First-principles data

In experiments on unstrained HfO2 (P21/c), the volume is 11.53 Å³/atom (diffraction). rutile HfO2 (P42/mnm) (-1% uniaxial strain along [100]) was studied in WC, where its cell volume per atom equals 13 Å3/atom.
When ZrSiS (P4/nmm) is measured, the volume is 16.95 Å³/atom (diffraction). ZrSiS (P4/nmm) was studied in PET-OMat-S (machine-learned potential), where its cell volume per atom equals 17 Å3/atom.
GeSc2Se2Te2 (I-4m2) (+0.75% biaxial strain in the (001) plane) was studied in MACE-MPA-0 (machine-learned potential), where its cell volume per atom equals 27 Å3/atom.
Al2NP (P-3m1) was studied in DFT-LDA, where its cell volume per atom equals 16 Å3/atom.